Mn4As2Te (R-3m) / DFT-HSE06 / atomic volume 21.2 Å³/atom
USbAs (P4/nmm) / r²SCAN+rVV10 / atomic volume 24.5 Å³/atom; vs lab value: volume = 24.32 Å³/atom (diffraction)
monoclinic BaBiO3 (C2/m) / r²SCANh / atomic volume 16.4 Å³/atom; vs lab value: volume = 16.35 Å³/atom (diffraction)
Na5Li3Ti2S8 (C2/c) / r²SCANh / atomic volume 20.6 Å³/atom
ZrTa2B2C (Cmmm) / DFT-r2SCAN / atomic volume 12.0 Å³/atom
SrMnFeO4 (Cc) / DFT-r2SCAN / atomic volume 14.4 Å³/atom
RbNa2ScF6 (P21) / DFT-r2SCAN / atomic volume 14.6 Å³/atom
FeAl3O6 (Pc) / DFT-r2SCAN / atomic volume 8.9 Å³/atom
K2BiBS4 (P21/m) / r²SCAN+rVV10 / atomic volume 25.9 Å³/atom
Li3Mg2Ga (P63/mmc) / DFT-PBE / atomic volume 18.3 Å³/atom
Sb2O5 (C2/c) / r²SCAN+rVV10 / atomic volume 11.4 Å³/atom; vs lab value: volume = 11.37 Å³/atom (diffraction)
Dy3InC (Pm-3m) / r²SCAN+rVV10 / atomic volume 23.4 Å³/atom
MnCrO4 (Cmcm) / PBE+U / atomic volume 13.6 Å³/atom; vs lab value: volume = 12.84 Å³/atom (298 K, diffraction)
TlFe3S3 (P-3) / r²SCAN+rVV10 / atomic volume 19.2 Å³/atom
CsTlF4 (P4/mmm) / DFT-PBE / atomic volume 22.9 Å³/atom
LuMn6Ge6 (P6/mmm) / DFT-PBE / atomic volume 14.4 Å³/atom; vs lab value: volume = 14.75 Å³/atom (diffraction)